When rhombohedral indium chromium oxide (InCrO₃) [R3c] (+2% biaxial strain in the (10-10) plane, other dimensions held) is calculated with PBE, the total magnetic moment per atom is 0.60 μB/atom.
We ran MACE-MPA-0 (machine-learned potential) on rhombohedral cobalt nickel silicide (Co₃NiSi₄) [R3] and found that its atomic volume is 10.8 Å³ per atom.
We ran PET-OMat-S (machine-learned potential) on AuHgPbP2 [Cm] (-3.6% uniaxial strain along [001], other dimensions held) and found that its energy relative to the unstrained structure is 4.004 meV atom⁻¹ and its uniaxial stress (tension positive) is -1.678 GPa.
When monoclinic iron lithium selenide (Fe₃Li₃Se₄) [Cm] is calculated with PBEsol (remark: not the ground state), the atomic volume is 18.7 Å³ per atom.
We ran rigid-ion Morse (force field) on tetragonal strontium titanate [I4/mcm] (+1.5% biaxial strain in the (001) plane) (remark: doubtful: this method may have relaxed the cell to another structure than the given one; without LO-TO splitting) and found that its highest optical phonon frequency at Γ is 695 cm⁻¹. In experiments on unstrained SrTiO3 (cubic perovskite, Pm-3m), the highest zone-centre phonon is 544 cm⁻¹ (single crystal, 300 K, infrared ellipsometry).
We ran PBEsol on tetragonal strontium titanium tin oxide (Sr₂TiSnO₆) [I4/m] (+0.75% uniaxial strain along [001]) and found that its energy relative to the unstrained structure is 0.492 meV atom⁻¹ and its uniaxial stress (tension positive) is 1.816 GPa.
We ran PBE0@PBE on a nanosheet of hafnium zirconium selenide (Hf₂ZrSe₆) (+3% biaxial strain in its plane) and found that its ionization potential (IP) is 6.55 eV.
When hexagonal chromium nitride [P6₃/mmc] is calculated with PBEsol, the atomic volume is 7.8 Å³ per atom. In the lab, CrN (Fm-3m) shows a volume of 8.92 Å³/atom (diffraction).
We ran rigid-ion Morse (force field) on cubic strontium zirconium tin oxide (Sr₂ZrSnO₆) [Fm3̄m] and found that its atomic volume is 13.9 Å³ per atom.
We ran PBE+D3(BJ) on K2Be2AsSb [P-6m2] and found that its E_form is -0.25 eV atom⁻¹.
When tetragonal LaAgPb₅ intermetallic [P4/mmm] (+1.5% biaxial strain in the (001) plane) is calculated with PBEsol+SOC, the density of states within about 0.2 eV of the Fermi energy is 0.428 states/eV per atom.
We ran optB86b-vdW on monoclinic niobium tungsten molybdenum sulfide (NbWMoS₆) [Cm] (-1% biaxial strain in the (100) plane) and found that its density of states within about 0.2 eV of the Fermi energy is 0.348 states/eV per atom.
We ran PBEsol on CaCNP [R3m] and found that its atomic volume is 19.3 Å³ per atom.
We ran PBEsol on tetragonal tantalum niobium carbide (Ta₂NbC₃) [I4/mmm] and found that its E_form is -0.72 eV atom⁻¹.
When rock salt sodium bromide [Fm3̄m] is calculated with PBEsol (remark: without LO-TO splitting), the highest optical phonon frequency at Γ is 137 cm⁻¹. As measured, NaBr (Fm-3m) has a highest zone-centre phonon of 135 cm⁻¹ (film, far-infrared transmission).
When In5Ga2Sb7 [R3m] is calculated with MACE-MPA-0 (machine-learned potential), the atomic volume is 34.3 Å³ per atom.
When cubic magnesium lead platinum oxide (MgPbPt₆O₈) [Pm3̄] is calculated with MACE-MPA-0 (machine-learned potential), the frequency of the lowest Γ-point optical mode (negative values denote imaginary frequencies) is 73.61 cm⁻¹.
We ran rev-vdW-DF2 on monoclinic hafnium zirconium nitride (HfZrN₂) [C2] (on the lattice of HfNbN2) and found that its density of states within about 0.4 eV of the Fermi energy is 0.281 states/eV per atom.
We ran PBE0@PBE on monoclinic Ge₄SSe₂Te [Pm] (-1% uniaxial strain along [100]) (remark: doubtful: the k-points may have missed a band edge, or a crossing of bands) and found that its calculated bandgap energy is 1.69 eV.
We ran HSE06 on tetragonal Pb₂SeS [P4̄m2] and found that its calculated direct gap E_g,dir is 1.267 eV. Experiment gives PbS0.5Se0.5 (alloy, Fm-3m) a band gap of 0.33 eV (300 K).
When HfV [P-6m2] is calculated with LDA (VWN), the total magnetic moment per atom is 0.50 μB/atom.
We ran HSE06@PBE on cubic SnSi₃Ge₄ [P4̄3m] and found that its calculated bandgap energy is 0.74 eV.
When trigonal gallium aluminum nitride (GaAl₃N₄) [P3m1] (-1.5% biaxial strain in the (0001) plane) is calculated with MACE-MPA-0 (machine-learned potential), the energy relative to the unstrained structure is 6.816 meV atom⁻¹ and the average in-plane stress (σ_xx + σ_yy)/2 (tensile > 0) is -6.867 GPa.
When orthorhombic aluminum gallium antimonide (AlGa₂Sb₃) [Imm2] (at 8 GPa) is calculated with HSE06@PBE, the calculated direct gap E_g,dir is 1.833 eV.